First-principles data

Task: estimate the DFT-HSE06 result for Ag₂CuAsS₄ [C2, No. 5].
Answer: calculated band gap 1.40 eV

Task: estimate the DFT (LDA) result for Ba₂Au₂STeF₂ [P4mm, No. 99] (remark: doubtful: it includes the strain energy of another functional's geometry).
Answer: energy of formation -2.07 eV/atom

Q: What does PET-OMat-S (machine-learned potential) give for TaIr5 [C2/m] (on the lattice of TaPt5)?
A: The bulk modulus is 248 GPa.

Q: What does PET-OMAD-S (machine-learned potential) give for HgPbTe₂ [P6₃mc, No. 186]?
A: The volume is 39.9 Å³/atom.

Q: What does DFT-HSE06 give for MgAuCl₃ [R3̄, No. 148] (in the MgAgCl₃ lattice)?
A: The mean distance to the nearest neighbour is 2.481 Å and the mean distance from the Au site to its 3 nearest neighbours is 2.474 Å.

Q: What does PET-OMat-S (machine-learned potential) give for SrY3Mg4 [P4/mmm]?
A: The bulk modulus is 35 GPa.

Q: What does DFT-r2SCAN give for Mg2WO5 [Cmcm]?
A: The mean electron mass is 1.33 m_e.

Task: estimate the rev-vdW-DF2+SOC result for VPt₂S₆ [P3̄m1, No. 164] (at p = 8 GPa).
Answer: net moment 0.14 μB/atom

Task: estimate the DFT-r2SCAN result for ordered Hf₀.₂₅Ti₀.₇₅S₂ [C2/m, No. 12].
Answer: energy of formation -1.47 eV/atom

Q: What does r2SCAN+rVV10 give for NiTaF₆ [C2/m, No. 12]?
A: The net moment is 0.12 μB/atom.

Task: estimate the DFT-HSE06 result for NbBi₆O₁₂ [R3̄, No. 148] (remark: doubtful: it includes the strain energy of another functional's geometry).
Answer: energy of formation -1.40 eV/atom

Task: estimate the DFT-HSE06 result for LiHgPS₄ [I4̄, No. 82].
Answer: mean electron mass 0.47 m_e

Task: estimate the DFT (LDA) result for WMn₂In [P4/mmm, No. 123].
Answer: density of states within about 0.2 eV of the Fermi level 1.002 states/eV per atom, mean Fermi velocity 1.823 10⁵ m/s, spin polarisation near the Fermi level -57.67 %, largest spin moment on one atom 0.424 μB, magnetocrystalline anisotropy (positive for an easy axis) -0.169 meV/atom and magnetocrystalline anisotropy per volume (positive for an easy axis) -1.991 MJ/m³

Q: What does DFT-r2SCAN give for caesium bismuth telluride (CsBi₄Te₆) [C2/m, No. 12] (biaxially strained by +1% in the (100) plane)?
A: The volume is 38.8 Å³/atom.
Experimentally, unstrained CsBi4Te6 (C2/m) has a volume of 36.49 Å³/atom (293 K, diffraction).

Task: estimate the DFT-HSE06 result for Au₅NiAs [P4/mmm, No. 123] (remark: doubtful: it includes the strain energy of another functional's geometry).
Answer: energy of formation 0.20 eV/atom

Task: estimate the DFT-PBEsol result for YAuCu₄ [F4̄3m, No. 216].
Answer: volume 14.4 Å³/atom